[rSCAN] Sn4SeTe3 (P4/mmm): volume = 31.2 A^3/atom
[r²SCAN] Pb4ZnS3Se2 (I4mm): volume = 26.3 A^3/atom
[HSE06] Mg3VO4 (P2/c), -2.4% biaxial strain parallel to (100): longest Mg–X distance (X = first-shell neighbor) = 2.103 Å, lattice strain perpendicular to the (100) planes = 1.230 %
[r²SCAN] PdNiGa (P4/nmm): electronic density of states near the Fermi level (within about 0.2 eV) = 0.493 states/eV per atom, directionally averaged bare plasma frequency = 5.310 eV, ab-plane unscreened plasma frequency = 5.460 eV, ħω_p,c = 4.997 eV, direction-averaged ρλ = 9.823 10⁻¹⁶ Ω m², (ρλ)_ab = 9.375 10⁻¹⁶ Ω m²
[PET-OMAD-S (machine-learned potential)] MgRhZn (Amm2), +3% biaxial strain parallel to (100) (remark: without LO-TO splitting): ω_max(Γ) = 328 1/cm
[PBEsol] ScInAlN3 (P-3m1): C13 = 97.56 GPa, C33 = 452.4 GPa, C44 = 127.4 GPa, Voigt-Reuss-Hill Poisson ratio ν_VRH = 0.236, longitudinal wave speed c_L in a polycrystal = 8.155 km/s, transverse acoustic velocity v_T in polycrystalline form = 4.792 km/s
[CHGNet 0.3.0 (machine-learned potential)] MoS3 (Imma), -1% biaxial strain in the (001) plane: E(ε) − E(0) = 1.361 meV atom⁻¹, mean in-plane normal stress in the tension-positive convention = -1.098 GPa
[PET-MAD-S 1.6 (machine-learned potential)] Al2BiSe (R-3m) (remark: without LO-TO splitting): ω_max(Γ) = 274 1/cm
[PBEsol] LaCo4Ga (Cmmm): electronic density of states near the Fermi level (within about 0.4 eV) = 1.294 states/eV per atom, spin polarization ratio near the Fermi energy = -57.82 %, highest Gamma-point phonon wavenumber of the calculated cell = 273.7 1/cm, largest on-site spin moment = 1.137 Bohr magnetons; vs measured: LaCo4Ga (alloy, P6/mmm): ordered moment = 1.2 μB (for Co, 293 K, neutron powder diffraction)
[MACE-MPA-0 (machine-learned potential)] Ba4PN (P2/m): volume = 42.3 A^3/atom
[LDA] Au3Cu (P4/mmm) (remark: doubtful): average Fermi velocity = 9.907 10⁵ m/s
[PBEsol] Rb2TeS2 (Cmc2_1), +3% biaxial strain parallel to (001): volume = 32.2 A^3/atom
[MACE-MPA-0 (machine-learned potential)] Pb2GeSn (Pmm2), 1.5 GPa (remark: without LO-TO splitting): ω_max(Γ) = 195 1/cm
[HISS] Sc2Te (I4/mmm): volume = 22.4 A^3/atom
[HSE12s] ZnCu2Cl4 (I-42m), 16 GPa: theoretical smallest direct gap = 3.827 eV
[revTPSS] CoNiB2 (Amm2) (remark: doubtful: it includes the strain energy of another functional's geometry): heat of formation = -0.37 eV atom⁻¹
[PET-MAD-S 1.6 (machine-learned potential)] NbVWSi6 (Fmm2): B_0 = 176 GPa
[PBEsol] SbLaO3 (R3m): B_0 = 51 GPa
[HSE06] V3W (P4/mmm): heat of formation = -0.04 eV atom⁻¹
[r²SCAN] Ta2MoCN2 (Ama2): electron-phonon coupling parameter = 0.179, electron MFP at 300 K = 15.24 nm
[HSE06] TeSe3O8 (C2) (remark: doubtful: it includes the strain energy of another functional's geometry): mixing energy relative to TeO2 and SeO2 in the P41212 structure = -14.14 meV atom⁻¹
[r²SCAN] HfZr2In9 (Fmmm): volume = 22.3 A^3/atom
[PET-MAD-S 1.6 (machine-learned potential)] Hf4RhGa (P4/mmm): B_0 = 121 GPa
[r²SCAN] Ti4InC2As (P-6m2): heat of formation = -0.93 eV atom⁻¹
[HSE06] Rb2KTeH (P4/mmm): theoretical E_g = 3.23 eV
[PBEsol] Cd3STe2 (P6_3mc): volume = 30.8 A^3/atom
[HSE12] SrIr5 (P6/mmm): theoretical E_g = 0.00 eV
[r²SCAN] Rb2HfBr4I2 (C2/m), +2.4% axial strain along [010] at fixed cross-section: low-frequency dielectric constant = 7.5
[HSE06] Ta2V3 (Fmmm) (remark: without LO-TO splitting): ω_max(Γ) = 271 1/cm
[r²SCAN] SrTiPt2 (Cmmm): electronic density of states near the Fermi level (within about 0.4 eV) = 0.613 states/eV per atom, highest Gamma-point phonon wavenumber of the calculated cell = 252.7 1/cm
[PET-MAD-S 1.6 (machine-learned potential)] BaAl2S4 (I422): lowest zone-center optical phonon frequency (negative if imaginary) = 58.41 1/cm, mean κ_lat (T = 300 K) = 3.774 W/m·K, κ_L (⊥ c, 300 K) = 1.805 W/m·K, c-axis lattice thermal conductivity at 300 K = 7.713 W/m·K, orientation-averaged phonon thermal conductivity at 300 K for isotopically pure material = 3.800 W/m·K
[r²SCAN] YScIn2N4 (P4mm), -1% biaxial strain parallel to (001): E(ε) − E(0) = 2.449 meV atom⁻¹, mean in-plane normal stress in the tension-positive convention = -3.100 GPa